## ferroelectric orthorhombic zirconium dioxide, ε_[001] = +0.8%, uniaxial
GGA-PBE results
remark: without LO-TO splitting
highest Γ-point phonon frequency: 697 cm⁻¹
experimental value: unstrained ZrO2 (monoclinic, P21/c): highest zone-centre phonon 753 cm⁻¹ (powder, Raman spectroscopy)

## rutile SnO2 (space group P42/mnm)
PW91 results
remark: without LO-TO splitting
highest Γ-point phonon frequency: 694 cm⁻¹
experimental value: highest zone-centre phonon 781 cm⁻¹ (Raman)

## AlB2-type magnesium diboride (space group P6/mmm), ε_[1-100] = +1.5%, uniaxial
PET-OMAD-S (machine-learned potential) results
remark: without LO-TO splitting
highest Γ-point phonon frequency: 741 cm⁻¹

## InCu7O4 (space group C2/m), -3% biaxial strain in the (001) plane
MACE-MPA-0 (machine-learned potential) results
remark: without LO-TO splitting
highest Γ-point phonon frequency: 638 cm⁻¹